PBEsol predicts that Cu3 S3 Te1 V1 (R3m, no. 160) has an effective mass of electrons of 1.55 m_e.
rMS-RPBEl predicts that Cu3 Pb1 Se2 Te2 (Fmm2, no. 42) has a density of states within about 0.2 eV of the Fermi energy of 0.500 states/eV per atom.
HSE06 predicts that MgPt4Ga3 (R-3m) (at 8 GPa) has a computed Eg of 0.00 eV.
PET-OMat-S (machine-learned potential) gives WPdNi6 (P4/mmm) a lowest zone-centre optic mode frequency (negative when imaginary) of 114.6 1/cm.
r2SCAN predicts that Pd1 Se2 Tl2 (Immm, no. 71) (lattice fixed to that of K2PdSe2) has a density of states within about 0.2 eV of the Fermi energy of 0.096 states/eV per atom.
r2SCAN gives C4 Ti1 W2 Zr1 (C2/m, no. 12) ((001) in-plane biaxial strain of +2.4%, no out-of-plane cell relaxation) an average distance from each atom to its closest neighbor of 2.180 Å, a min. Ti–1NN distance of 2.248 Å and a maximum first-shell Ti–neighbour separation r_max of 2.254 Å.
HSE06 predicts that ordered Sn0.5Ge0.25Si0.25 (I-42d, no. 122) has a computed Eg of 0.61 eV.
r2SCAN+rVV10 predicts that ordered Si3.5Ge0.5C3 (R3m, no. 160) (under an applied pressure of 2 GPa) (remark: doubtful: the average over energy may be far from the value at the Fermi level itself, and can even change the other way) has a density of states within about 0.4 eV of the Fermi energy of 0.110 states/eV per atom.
PBEsol gives PtRhNiAl3 (P4mm) (-1.2% uniaxial strain along [110]) a V/N of 13.0 Å3/atom.
LDA predicts that Al2 Mn1 Ta1 (P4/mmm, no. 123) has a V/N of 14.0 Å3/atom.
r2SCAN predicts that Co1 Ni1 Zr1 (Cmcm, no. 63) has a D_calc of 8.274 g/cc, an average distance from each atom to its closest neighbor of 2.480 Å, an a-axis lattice constant of 3.891 Å, a lattice constant b of 8.726 Å, a lattice constant c of 4.938 Å and an average Zr-site bond length (15 nearest neighbors) of 2.902 Å.
MACE-MPA-0 (machine-learned potential) gives B2 Co3 (Imma, no. 74) a ΔHf of -0.05 eV atom⁻¹.
HSEsol predicts that Li1 Se2 Yb1 (R-3m, no. 166) has a lowest zone-centre optic mode frequency (negative when imaginary) of 126.4 1/cm.
vdW-DF-C09 predicts that anticotunnite Mg2Si (+1.6% strain along [001], no Poisson relaxation) has a density of states within about 0.4 eV of the Fermi energy of 0.231 states/eV per atom.
r2SCAN+rVV10 predicts that Mg2ZnO3 (P21/m) has a ΔHf of -2.55 eV atom⁻¹.
DD-r2SCANH predicts that B1 N1 (P-6m2, no. 187) has a computed Eg of 6.66 eV. Experiment gives it an optical gap of 6.04 eV (deep-UV cryogenic micro-photoluminescence of the exciton).